Simulation summary

discandium trisulfide [Fddd], uniaxial strain ε = -1.6% along [001]; SevenNet-l3i5 (machine-learned potential); mean atomic volume 21.3 A^3/atom
TiVGe2 [Pmm2], ε_biax = +3% in the (100) plane; PET-OMAD-S (machine-learned potential); mean atomic volume 15.2 A^3/atom
Ti4MoCN2 [P-6m2]; MACE-MPA-0 (machine-learned potential); mean atomic volume 11.6 A^3/atom
oxygen [P42/mnm]; PET-OMat-S+D3(BJ) (machine-learned potential); mean atomic volume 19.6 A^3/atom
chalcopyrite silver gallium disulfide [I-42d], ε_biax = +1.6% in the (100) plane; MACE-MPA-0+D3(BJ) (machine-learned potential); mean atomic volume 21.5 A^3/atom; vs measured: unstrained AgGaS2 (I-42d): volume = 21.15 Å³/atom (diffraction)
Ge7C [P-43m], ε_biax = -0.8% in the (111) plane; r²SCAN; mean atomic volume 19.5 A^3/atom
Nb2MoS8 [C2/m]; GGA-PBEsol; mean atomic volume 24.8 A^3/atom
SrAuAs [P63/mmc]; vdW-DF3-opt2; mean atomic volume 24.6 A^3/atom
Ge5SnS5Se [P3m1]; GGA-PBEsol; mean atomic volume 20.4 A^3/atom
KHgN3O6 [R3]; MACE-MPA-0 (machine-learned potential); mean atomic volume 16.2 A^3/atom
Sn4P5 [C2/m]; SevenNet-l3i5 (machine-learned potential) (remark: doubtful: it relaxed to a cell whose proportions differ from the given one's by over 8%); mean atomic volume 23.7 A^3/atom
K3Ag3SbAs [R3m]; HSE06; mean atomic volume 30.4 A^3/atom
ZrNiSi [Pnma]; r²SCAN; mean atomic volume 14.9 A^3/atom
Freon 13 [Cmc21], P = 4.5 GPa; HSE06+D3; mean atomic volume 12.9 A^3/atom
Au3Ag4Cu2Sb3 [P3m1]; PET-MAD-S 1.6 (machine-learned potential); mean atomic volume 19.2 A^3/atom
SiGe3N4O2 [P1], ε_biax = +1.5% in the (001) plane; r²SCAN; mean atomic volume 13.6 A^3/atom
URh2Si2 [Fmmm]; MACE-MPA-0 (machine-learned potential); mean atomic volume 16.5 A^3/atom; vs measured: URh2Si2 (I4/mmm): volume = 16.10 Å³/atom (diffraction)
B2S2O9 [C2]; HSE06+D3; mean atomic volume 10.8 A^3/atom
uranium diantimonide [P4/nmm]; MACE-MPA-0 (machine-learned potential) (remark: not the ground state); mean atomic volume 26.8 A^3/atom; vs measured: volume = 26.59 Å³/atom (diffraction)
V4TiC5 [R-3m], P = 1.5 GPa; PET-MAD-S 1.6 (machine-learned potential); mean atomic volume 9.1 A^3/atom
Pd3Ni3Ag2AuSn6 [R3], ε_biax = -2% in the (10-10) plane; GGA-PBEsol; mean atomic volume 17.4 A^3/atom
AlGaN2 [P3m1], P = 3 GPa; PET-OMat-S (machine-learned potential); mean atomic volume 11.0 A^3/atom
Ag2HfSO6 [Fm-3m], at 2.5 GPa; HSE06; mean atomic volume 10.2 A^3/atom
W4Mo3 [R-3m]; PET-MAD-S 1.6 (machine-learned potential); mean atomic volume 15.9 A^3/atom